Formula	Space group	System	Theory	Remark	Result	experimental value
CaPS₃	-	neutral Ca vacancy defect in a sheet, supercell size: 40 atoms	PBEsol+D3	-	calculated widest gap near the Fermi level 2.717 eV; calculated gap between filled and empty levels 0.026 eV	-
HfSiO₄	#141	Zn-on-Si substitution, 1 of 8 replaced	DD-RSH-CAM	-	calculated widest gap near the Fermi level 6.124 eV; calculated gap between filled and empty levels 2.367 eV; net spin moment of the cell 2 μB; largest spin moment on one atom 0.426 μB	undoped HfSiO4 (amorphous): band gap 6.0 eV
Ba₃MoO₆	#12	P-on-O substitution (4-fold site), 1 of 18 replaced	HSE06	-	calculated widest gap near the Fermi level 1.721 eV; calculated gap between filled and empty levels 1.721 eV; net spin moment of the cell 1 μB; largest spin moment on one atom 0.322 μB	-
clinopyroxene MgGeO₃	-	Pt-on-Mg substitution (site 1 of 2), 1 of 8 replaced	SG4	doubtful	calculated widest gap near the Fermi level 1.092 eV	undoped MgGeO3 (Pbca): optical gap 5.68 eV (polycrystal, 295 K, diffuse reflectance)
Ag₂GeS₃	#36	-	DD-r2SCANH+SOC	-	calculated widest gap near the Fermi level 1.814 eV; calculated gap between filled and empty levels 1.814 eV	band gap 1.98 eV (optical absorption edge)
Cd₉SnSe₈	#8	pair in the close arrangement	HSE06	-	calculated widest gap near the Fermi level 0.518 eV; calculated gap between filled and empty levels 0.518 eV	-
In₂AlPSb₂	#119	Pb-on-Al substitution, 1 of 5 replaced	HSE06	doubtful	calculated widest gap near the Fermi level 0.381 eV	-
Bi₃NbO₇	#20	-	HSE06	-	calculated widest gap near the Fermi level 3.050 eV; calculated gap between filled and empty levels 3.050 eV	-
Be₃Zn₄Te₇	#160	neutral Te vacancy defect (site 5 of 7), supercell size: 42 atoms	TPSSh	-	calculated widest gap near the Fermi level 1.465 eV; calculated gap between filled and empty levels 1.465 eV	-
YCuSTe	R-3m	Ag substituting for Cu, 25% Ag	HSE06	-	calculated widest gap near the Fermi level 2.013 eV; calculated gap between filled and empty levels 2.013 eV	-
h-BN	P63/mmc	Ga substituting for B, 12.5% Ga	DSH	-	calculated widest gap near the Fermi level 4.839 eV; calculated gap between filled and empty levels 4.839 eV	undoped BN (hexagonal, P63/mmc): band gap 6.4 eV (approximate)
Al₃BP₂As₂	#25	S-on-P substitution (next to 4 Al), 1 of 18 replaced	HSE06	-	calculated widest gap near the Fermi level 1.349 eV; calculated gap between filled and empty levels 0.000 eV	-
LiSc₂BiO₆	#146	Sb-on-Bi substitution, 14.3% Sb doping	optB86b-vdW	-	calculated widest gap near the Fermi level 2.356 eV; calculated gap between filled and empty levels 2.356 eV	-
Pb₅Sn₂Se₇	#71	-	r2SCANh	-	calculated widest gap near the Fermi level 0.518 eV; calculated gap between filled and empty levels 0.518 eV	-
HfSn₃S₆Se₂	#156	neutral S-on-Sn antisite (site 3 of 3), supercell size: 36 atoms	r2SCAN+D3(BJ)	-	calculated widest gap near the Fermi level 0.770 eV; calculated gap between filled and empty levels 0.770 eV	-
LiCl	#194	-	WC	-	calculated widest gap near the Fermi level 6.337 eV; calculated gap between filled and empty levels 6.337 eV	LiCl (NaCl structure, Fm-3m): band gap 9.4 eV
Mg₂RhBiO₆	#146	Ti-on-Rh substitution, 1 of 4 replaced	WC	-	calculated widest gap near the Fermi level 0.848 eV; calculated gap between filled and empty levels 0.000 eV	-
K2PdF6	P-3m1	neutral F vacancy, 27-atom cell	AM05	-	calculated widest gap near the Fermi level 0.865 eV; calculated gap between filled and empty levels 0.865 eV	-
FeGa3	P42/mnm	-	DD-RSH-CAM	-	calculated widest gap near the Fermi level 0.594 eV; calculated gap between filled and empty levels 0.594 eV	-
Ag₂HgSe₂	#12	neutral Se vacancy defect, supercell size: 35 atoms	HSE06	-	calculated widest gap near the Fermi level 1.688 eV; calculated gap between filled and empty levels 1.688 eV	-
CrCdO₆I	#149	neutral Cr self-interstitial, supercell size: 27 atoms	r2SCAN	not the ground state	calculated widest gap near the Fermi level 1.335 eV; calculated gap between filled and empty levels 0.306 eV	-
CuIn₃P₂S₂	#115	Ga-on-In substitution (next to 2 P and 2 S), 1 of 12 replaced	B3LYP	-	calculated widest gap near the Fermi level 1.308 eV; calculated gap between filled and empty levels 1.308 eV	-
Li₂MgI₄	#65	-	HISS	-	calculated widest gap near the Fermi level 4.821 eV; calculated gap between filled and empty levels 4.821 eV	-
GaAlS₂Se	#8	-	SG4	-	calculated widest gap near the Fermi level 1.821 eV; calculated gap between filled and empty levels 1.821 eV	-
In₃Al₃N₅P	#8	neutral Al vacancy defect (site 2 of 3), supercell size: 36 atoms	HSE06	-	calculated widest gap near the Fermi level 1.584 eV; calculated gap between filled and empty levels 0.000 eV	-
AgGaSnS₄	#82	Bi-on-Sn substitution, 1 of 5 replaced	HSE06	-	calculated widest gap near the Fermi level 1.199 eV; calculated gap between filled and empty levels 0.792 eV; net spin moment of the cell 1 μB; largest spin moment on one atom 0.149 μB	-
Mg4Al8Ti4SO23	P1	-	HSE06	-	calculated widest gap near the Fermi level 3.951 eV; calculated gap between filled and empty levels 3.951 eV	-
Ge₅Si₇	#115	Al-on-Si substitution (site 1 of 4), 1 of 28 replaced	LDA	-	calculated widest gap near the Fermi level 0.229 eV; calculated gap between filled and empty levels 0.000 eV	-
scheelite-type SrMoO₄	-	Ni-on-Mo substitution, 1 of 4 replaced	r2SCAN+rVV10	doubtful	calculated widest gap near the Fermi level 1.634 eV	-
Sr3GeO	Imma	As substituting for Ge, 1 in 8	HSE06	doubtful	calculated widest gap near the Fermi level 0.582 eV; net spin moment of the cell 0.500 μB; largest spin moment on one atom 0.018 μB	-
SbGaTe₃	#2	-	HSE06+D3(BJ)	-	calculated widest gap near the Fermi level 0.535 eV; calculated gap between filled and empty levels 0.535 eV	-
Ga₂SSe₂	#109	Al-on-Ga substitution, 1 of 12 replaced	RS-DDH	-	calculated widest gap near the Fermi level 3.203 eV; calculated gap between filled and empty levels 3.203 eV	-